Calculated properties

At the r2SCAN meta-GGA level, Fe2Ir4ScZn in P4/mmm shows a bulk modulus of 227 GPa.
According to r2SCAN meta-GGA, AuIn2Zr2 in Pbam has a volume of 21.1 Å³ per atom.
According to r2SCAN meta-GGA, a (331)-oriented Mn3O4Sr surface in P-43m (remark: may be polar) has a surface energy of 0.79 J/m².
According to r²SCAN+U, Au2Mn2O5 in C2/m has a formation energy of -1.19 eV per atom.
At the r2SCAN meta-GGA level, the (0001) surface of Ti2WCo9 in P-3m1 shows a surface energy of 2.43 J/m².
At the r²SCAN+U level, NbNiO5Y in Pbam shows a magnetic moment of 0.00 μB per atom.
At the DFT (r²SCAN) level, Ca3NaO6Ru in R-3c (start: r²SCAN) shows a band gap of the r2SCAN run from which G0W0 starts of 1.50 eV.
At the r²SCAN+U level, Fe4O9Sc2 in R-3c shows a magnetisation with spins free to turn of 0.23 T and a net moment per magnetic atom with spins free to turn of 0.82 μB.
At the r²SCAN+U level, O6Sb2V in P-31m shows a bulk modulus of 140 GPa.
According to r2SCAN meta-GGA, Heusler Co2SnTi in Fm-3m has a largest atomic moment of 1.25 μB, a magnetisation of 0.42 T, a size of the spin polarisation at Fermi level of 100 % and a lead of parallel spins over the best other order of 122 meV per magnetic atom. When it is measured, the ordered moment is 1.03 μB (for Co, Moment per Co) and the saturation moment per atom is 0.5 μB (L2_1 Heusler).
At the r2SCAN meta-GGA level, CoTcO3 in R-3 shows a volume of 10.6 Å³ per atom.
At the r2SCAN meta-GGA level, BaCr2F12Mn2 in R3m (remark: the magnetic order is undecided) shows a magnetic moment of 0.94 μB per atom.
At the r²SCAN+U level, cubic perovskite BaMnO3 shows a calculated least direct gap of 0.62 eV.
At the r²SCAN+rVV10 level, MgMn2Pd2Ti3 in P4/mmm shows a formation energy of -0.42 eV per atom.
According to r2SCAN meta-GGA, Hf2Ti5 in R-3m has a formation energy of 0.04 eV per atom.
According to r2SCAN meta-GGA, a (112)-oriented Ta3W surface in P4/mmm has a work function of 4.34 eV.